Computed values

r²SCAN run on tetragonal Ba₂CuFeO₃S in P4/nmm finished: electronic density of states near the Fermi level (within about 0.4 eV) = 0.143 states/eV per atom, spin polarisation near the Fermi level = -42.81 %, maximum spin magnetic moment on a single atom = 3.915 Bohr magnetons
HSE06 run on tetragonal LuCuSb₂ in P4/nmm finished: computed Eg = 0.0 eV
BEEF-vdW run on cotunnite hafnium oxide finished: cell volume per atom = 10 Å3/atom; vs lab value: HfO2 (P21/c): volume = 11.53 Å³/atom (diffraction)
r2SCAN+D3(BJ) run on monoclinic MnPdO₄ in C2/m finished: lattice parameter along the a axis = 10.09 Å, unit-cell edge length b = 2.940 Å, c-axis lattice parameter = 5.132 Å, density = 5.692 g/cc, mean nearest-neighbor separation = 1.925 Å, lattice parameter β (conventional cell) = 120.2 degrees
PBEsol run on L12 Pt₃Sn in Pm3̄m, applied [110]–[001] shear of +3.6% finished: computed Eg = 0.0 eV
r²SCAN run on trigonal B₃AlNAs₃ in P3m1 finished: computed Eg = 0.0 eV
HSE06 run on tetragonal RuAl₂B₂ in P4/mbm finished: elastic tensor component C33 = 429.6 GPa, elastic tensor component C44 = 63.78 GPa, Voigt-Reuss-Hill Poisson ratio ν_VRH = 0.268, polycrystalline longitudinal elastic wave velocity vl = 8.288 km/s, speed of sound (shear waves, polycrystal) = 4.663 km/s, elastic Debye temperature θD = 711.5 K
PBEsol+DMFT run on orthorhombic Mn₄VPtC₂ in Immm finished: max. long-lived d moment (PM state) = 0.489 Bohr magnetons, maximum short-time (τ = 0) d-shell moment = 2.009 Bohr magnetons, effective mass enhancement = 1.536
r²SCAN run on orthorhombic tungsten trioxide in Pbcn finished: computed min. direct gap = 1.905 eV; vs lab value: WO3 (P21/c): smallest direct gap = 3.5 eV (direct optical gap, photoelectrochemical)
PBEsol run on orthorhombic TiHf₂TaSi₄ in Pmmm finished: cell volume per atom = 16 Å3/atom
r²SCAN run on tetragonal Pd₁₀InHgSe₂ in I4/mmm finished: electronic density of states near the Fermi level (within about 0.4 eV) = 0.340 states/eV per atom
r²SCAN run on La2Pd2Ag in Cmmm, -3% biaxial strain in the (001) plane finished: maximum first-shell bond length around lanthanum = 3.427 Å, perpendicular strain ε⊥ along the (001) normal = 3.026 %
r²SCAN run on tetragonal ScCr₂Ge₂ in I4/mmm, under biaxial strain of -1% in the (001) plane finished: cell volume per atom = 17 Å3/atom
HISS run on hexagonal Y₃MnAl₃SiGe in P6̄, NM calculation (remark: doubtful: it includes the strain energy of another functional's geometry) finished: total energy relative to the ferromagnetically initialized calculation = 2564 meV per Mn atom
HSE06 run on monoclinic SiMnSe₄ in C2/m, under biaxial strain of -1% in the (100) plane finished: electronic density of states near the Fermi level (within about 0.2 eV) = 0.100 states/eV per atom, spin polarisation near the Fermi level = 76.83 %, maximum spin magnetic moment on a single atom = 3.681 Bohr magnetons
AM05 run on YTaGe in P4/nmm (remark: doubtful: the average over energy may be far from the value at the Fermi level itself, and can even change the other way) finished: electronic density of states near the Fermi level (within about 0.2 eV) = 0.987 states/eV per atom
GAM run on tetragonal carbon dioxide in P4₂/mnm, starting from the P41212 structure (remark: doubtful: it includes the strain energy of another functional's geometry) finished: E − E(R3̄c) = -2.37 meV per atom
HSE12s run on orthorhombic Au₂GaSn₂ in Cmc2₁, ε = +2.4% along [010], all other strain components zero finished: computed Eg = 0.0 eV
LDA run on cubic cadmium oxide in Fm3̄m, under biaxial strain of +1% in the (001) plane finished: cell volume per atom = 13 Å3/atom; vs lab value: unstrained CdO (Fm-3m): volume = 12.94 Å³/atom (diffraction)
RPA@PBEsol run on tetragonal TiCo₂Al in P4/mmm (remark: doubtful: it includes the strain energy of another functional's geometry) finished: ΔHf = -0.5 eV atom⁻¹; vs lab value: TiCo2Al (Fm-3m): formation enthalpy = -220 kJ/mol (powder, 298 K, high-temperature direct synthesis calorimetry)
rVV10 run on cubic C₄H₁₂Br₄FeAs in F4̄3m finished: cell volume per atom = 15 Å3/atom
r²SCAN run on hexagonal MnMoP₂ in P6₃/mmc (remark: doubtful) finished: spin polarisation near the Fermi level = -34.72 %
SCAN+rVV10 run on VSn2SSe5 in P3m1 finished: magnetic moment = 0.1 μB per atom
BEEF-vdW run on tetragonal Pb₄Fe₃O₈Br in P4/mmm, at p = 3 GPa finished: computed Eg = 0.0 eV